- TaW3Mo3 in Cm, +1% biaxial strain in the (001) plane, other dimensions held: LDA density of electronic states g(E) within roughly 0.2 eV on either side of the Fermi level 0.461 states/eV per atom
- Bi2IBr in Cm, #8, +4.5% [100]/[010] shear strain: PBE+D3(BJ) CBM effective mass 0.24 m₀
- ScBi2AlO6 in R3: vdW-DF-C09 (remark: without LO-TO splitting) ω_max(Γ) 590 1/cm
- ReSSe in P63mc: PBE+D3(BJ) density of electronic states g(E) within roughly 0.2 eV on either side of the Fermi level 0.728 states/eV per atom
- Cs2RbPb3I9 in P-3m1, #164: PBEsol calculated band gap Eg 1.40 eV
- Hf2SnSiO8 in I-4m2, -3% biaxial strain in the (001) plane: HSE06@PBE calculated band gap Eg 5.12 eV
- CaPd5 in P6/mmm, -1.6% biaxial strain in the (0001) plane: r2SCAN density of electronic states g(E) within roughly 0.2 eV on either side of the Fermi level 0.826 states/eV per atom, strain energy 6.456 meV per atom, mean in-plane normal stress in the tension-positive convention -3.713 GPa
- Al5C3N in P63/mmc: PBE hole effective mass (harmonic mean over directions) 0.692 m₀
- Sn3GeS4 in Cm: LDA heat of formation -0.44 eV atom⁻¹
- Rb2LiBiCl6 in P4/mmm, #123, using the Cs2LiBiCl6 cell parameters: HSE06@PBE calculated min. direct gap 2.084 eV
- hexagonal lanthanum(III) oxide in P-3m1, #164, (0001) biaxial strain, ε = +0.75%: GW (G₀W₀@PBEsol) calculated min. direct gap 5.497 eV; vs experimental value: La2O3 (C-form, Ia-3): optical gap = 5.6 eV (film, onset of strong absorption, UV absorption edge)
- YAlO3 in Pnma: PBE calculated min. direct gap 5.777 eV
- Zn3InAlO6 in R3m, -2.4% uniaxial strain along [1-100]: PBEsol calculated min. direct gap 1.238 eV
- Sn3N2P2 in Pm, #6: MACE-MPA-0 (machine-learned potential) softest optical mode frequency at q = 0 (negative if unstable) -34.27 1/cm
- Fe2Ni3 in R-3m, #166, (0001) biaxial strain, ε = -0.75%: PBEsol strain perpendicular to the (0001) plane 0.383 %
- nickel monosilicide in Pmmn, #59: PET-OMat-S (machine-learned potential) (remark: without LO-TO splitting) ω_max(Γ) 413 1/cm; vs experimental value: NiSi (Pnma): highest zone-centre phonon = 398 cm⁻¹ (film, Raman scattering at room temperature)
- In2B4N5As in P3m1, #156: PBE+D3(BJ) mass density 5.025 g/cm³, mean NN distance 1.780 Å, unit-cell edge length a 2.634 Å, unit cell dimension c 22.99 Å, avg. NN distance at the In site (3 neighbors) 2.495 Å
- BaFeO3 in Pm-3m, spins ferromagnetic: PBEsol density of electronic states g(E) within roughly 0.4 eV on either side of the Fermi level 0.243 states/eV per atom, spin polarisation in the vicinity of the Fermi level -20.72 %, maximum site-projected spin moment 2.696 Bohr magnetons
- ZrMo3N4 in P-3m1, at 9 GPa: PBEsol cell volume per atom 10.0 Å³ per atom
- Ge2SbScTe5 in P3m1, #156, uniaxially strained by +2% along [1-100], zero transverse strain: GLLB-SC hole effective mass (harmonic mean over directions) 0.161 m₀
- NaLiSbNbS6 in R3, #146, under uniaxial strain of +1.5% in the [0001] direction: PBE strain energy 0.350 meV per atom, uniaxial tensile stress (negative in compression) 0.366 GPa
- wurtzite indium(III) arsenide in P63mc, #186: r2SCAN bulk modulus K 57 GPa; vs experimental value: InAs (4-coordinated, F-43m): bulk modulus = 59.2 GPa
- rock-salt tin(II) sulfide in Fm-3m, #225: AM05 cell volume per atom 23.7 Å³ per atom; vs experimental value: volume = 24.39 Å³/atom (diffraction)
- Sr2NbTiO6 in P4/mmm, #123: TPSS (remark: doubtful: it includes the strain energy of another functional's geometry) heat of formation -3.08 eV atom⁻¹